Benchmark for α-SnSe (Pnma)

Static dielectric constant
- calculated, PBE0: 25.6
- calculated, PBE: 36.3
- calculated, LDA: 59.7
- calculated, RPBE: 22.7
- calculated, HSE06: 27.4
- calculated, PBEsol: 57.3
- calculated, revPBE+D3: 65
- calculated, r²SCAN+rVV10: 30.5
- calculated, PBE+D3: 54.4
- calculated, r²SCANh: 22.6
- calculated, r²SCAN: 24.9
- calculated, B3LYP: 14
- calculated, revPBE: 27
- calculated, r²SCAN and r²SCAN+rVV10: 30.5
- expt.: 45 (orthorhombic, distorted NaCl)

Lattice thermal conductivity at 300 K
- calculated, Boltzmann equation in r²SCAN+rVV10: 1.75 W/(m K)
- calculated, r²SCAN+rVV10: 1.7 W/(m K)
- expt.: 0.02 W/(cm K), or 2 W/(m K) (thermal conductivity, orthorhombic distorted rock salt, 300 K)

Electronic dielectric constant
- calculated, r²SCAN: 15.09
- calculated, PBE0: 12.7
- calculated, r²SCAN and r²SCAN+rVV10: 15
- calculated, r²SCAN0: 10.9
- calculated, PBE: 17.4
- calculated, r²SCAN+D3: 14.8
- calculated, HSE06, on the structure from r²SCAN+rVV10: 14.44
- calculated, PBEsol: 24.5
- calculated, B3LYP: 8.16
- calculated, r²SCAN with independent particles and G0W0's gap: 17.64
- calculated, RPBE: 12.2
- calculated, LDA: 26
- calculated, r²SCAN+rVV10 with independent particles and HSE06's gap, on the r²SCAN+rVV10 structure: 14.8
- calculated, HSE06: 13.4
- expt.: 16 (single crystal, along c, 295 K, far-infrared reflectance)
- expt.: 18 (single crystal, along b, 295 K, far-infrared reflectance)

Cohesive energy
- calculated, PBE: 3.33 eV/atom
- calculated, r²SCAN+rVV10: 3.56 eV/atom
- calculated, diffusion Monte Carlo, on the r²SCAN+rVV10 structure: 3.44 eV/atom
- calculated, AFQMC, on the r²SCAN+rVV10 structure: 3.5 eV/atom
- calculated, r²SCAN: 3.34 eV/atom
- calculated, RPA, on the r²SCAN+rVV10 structure: 3.33 eV/atom
- expt.: 619 kJ/mol, or 3.21 eV per atom (heats of formation)

Transverse speed of sound
- calculated, r²SCAN+rVV10: 1.8 km/s
- expt.: 1250 m/s, or 1.25 km/s (ultrasonic pulse echo)

Longitudinal speed of sound
- calculated, r²SCAN+rVV10: 3.06 km/s
- expt.: 2730 m/s, or 2.73 km/s (ultrasonic pulse echo)
- expt.: 2717 m/s, or 2.717 km/s (α)

Direct gap
- calculated, AM05: 0.59 eV
- calculated, LDA: 0.65 eV
- calculated, GW (G0W0 from r²SCAN): 1.52 eV
- calculated, r²SCANh, on the r²SCAN+rVV10 structure: 1.52 eV
- calculated, revTPSS: 0.73 eV
- calculated, mBJ: 1.06 eV
- calculated, DD-RSH-CAM: 1.22 eV
- calculated, G0W0 from PBE, on the r²SCAN+rVV10 structure: 1.34 eV
- calculated, LDA (VWN): 0.66 eV
- calculated, GW (G0W0 from PBE): 0.95 eV
- calculated, G0W0 from r²SCAN, on the r²SCAN+rVV10 structure: 1.52 eV
- calculated, PBE: 0.69 eV
- calculated, GW (G0W0 from PBEsol): 0.93 eV
- calculated, r²SCAN: 1.15 eV
- expt.: 1.2 eV (smallest direct gap, orthorhombic, 300 K)
- expt.: 1.06 eV (smallest direct gap, orthorhombic layered, single crystal, 300 K, spectroscopic ellipsometry)

Poisson's ratio
- calculated, MS2: 0.24
- calculated, optB88-vdW: 0.253
- calculated, vdW-DF2: 0.289
- calculated, PBE: 0.239
- calculated, HSEsol: 0.234
- calculated, PBEsol: 0.246
- calculated, HSE06+D3: 0.223
- calculated, AM05: 0.23
- calculated, rev-vdW-DF2: 0.243
- calculated, LDA: 0.253
- calculated, revPBE: 0.211
- calculated, r²SCAN: 0.226
- calculated, PBE0: 0.21
- calculated, PBE+D3: 0.237
- expt.: 0.22 (α)
- expt.: 0.37 (ultrasonic pulse echo)

Bulk modulus
- calculated, RPBE: 8.92 GPa
- calculated, r²SCANh, Reuss's bound, as under hydrostatic pressure: 21.6 GPa
- calculated, PBEsol: 36.7 GPa
- calculated, SCAN: 28.1 GPa
- calculated, SCAN, Reuss's bound, as under hydrostatic pressure: 26.3 GPa
- calculated, r²SCANh: 23.7 GPa
- calculated, r²SCAN, Reuss's bound, as under hydrostatic pressure: 21.8 GPa
- calculated, MS2, Reuss's bound, as under hydrostatic pressure: 32.6 GPa
- calculated, LDA: 39.15 GPa
- calculated, BEEF-vdW, Reuss's bound, as under hydrostatic pressure: 18.3 GPa
- calculated, r²SCAN+D3: 26.7 GPa
- calculated, r²SCAN+D3, Reuss's bound, as under hydrostatic pressure: 25 GPa
- calculated, MS2: 33.8 GPa
- calculated, PBE: 23.1 GPa
- expt.: 31.1 GPa (alpha-SnSe, GeS type, orthorhombic Pnma, synchrotron powder XRD in DAC)
- expt.: 31 GPa (isothermal)
- expt.: 39.8 GPa (GeS-type orthorhombic (Phase I), powder, 300 K, EOS fit to synchrotron XRD P-V data)